First-principles data

According to r2SCAN meta-GGA, Y2Ga2Ge2N (space group I4/mmm) (at 5 GPa) has a dilatation ΔV/V of -5.166 %.
At the DFT-LDA level, MgPbSSe (space group R3m) (-2.4% uniaxial strain along [0001]) shows an energy relative to the unstrained structure of 3.080 meV atom⁻¹ and a σ (uniaxial, tension positive) of -1.805 GPa.
According to r2SCAN+D4, C₆H₅FN₂ (space group P-1) (at 6 GPa) has a calculated smallest direct gap of 3.455 eV.
According to r2SCAN+SOC, Cu₃Ag₃Sn₂Sb₂ (space group Pm) has a formation energy from the elements of 0.13 eV per atom.
At the HSE06 hybrid DFT level, magnesium acetylide (space group P4₂/mnm) shows a calculated smallest direct gap of 4.017 eV and a median energy of optical excitations of 8.302 eV.
According to GGA-PBEsol, Nb₃Ru₄Al (space group R-3m) (on the lattice of Nb3Ru4In) (remark: doubtful: the average over energy may be far from the value at the Fermi level itself, and can even change the other way) has a density of states within about 0.2 eV of the Fermi energy of 1.011 states/eV per atom.
At the GGA-PBEsol level, ZrGeSiN₄ (space group Imma) (-0.5% biaxial strain in the (001) plane) (remark: doubtful) shows a harmonic mean of the directional hole effective masses of 0.641 m₀.
According to PET-MAD-S 1.6+D3(BJ) (machine-learned potential), C₂H₅F₆N₂Sb (space group P2₁/c) has a volume of 10.9 Å³/atom. Experiment gives C2H5F6N2Sb (P21/c) a volume of 11.39 Å³/atom (143 K, diffraction).
At the GGA-PBEsol level, Cs₂NaMnH₆ (space group P-3m1) (remark: doubtful: the gap is so narrow that the bands may be crossed or inverted) shows a calculated energy gap of 0.05 eV.
According to r2SCAN meta-GGA, BaAu₂Al₂ (space group P4/nmm) (at 0.5 GPa) has an a of 4.609 Å, a cell length c of 10.60 Å, a ρ_calc of 8.632 g cm⁻³, a mean distance to the closest neighbouring atom of 2.817 Å, a minimum first-shell coordination distance d_min of Au of 2.632 Å and a d_max from Au to its first coordination shell of 2.705 Å.
At the GGA-PBEsol level, Rb₂CaMgSb₂ (space group Ima2) shows a volume of 36.5 Å³/atom.
According to GGA-PBEsol, Nb₃Co (space group P4/mmm) (on the lattice of Nb3Ru) has a net spin moment of 0.24 Bohr magnetons per atom.
At the DFT-LDA level, Ag₂PdO₂ (space group Immm) (+2% biaxial strain in the (010) plane) shows a volume of 13.1 Å³/atom. When unstrained Ag2PdO2 (Immm) is measured, the volume is 13.56 Å³/atom (diffraction).
According to HSE06 hybrid DFT, Au2GaSn2 (space group Cmc21) (-2.4% uniaxial strain along [010]) has a calculated energy gap of 0.00 eV.
According to HSE06 hybrid DFT, LaZnHfAs3 (space group P21/m) (-1.2% uniaxial strain along [001]) has a calculated energy gap of 0.00 eV.
At the GGA-PBEsol level, silver metasilicate (space group P2₁2₁2₁) (+0.75% biaxial strain in the (001) plane) shows a harmonic mean of the directional hole effective masses of 1.613 m₀, an energy relative to the unstrained structure of 0.245 meV atom⁻¹ and an average in-plane stress (tensile positive) of 0.539 GPa.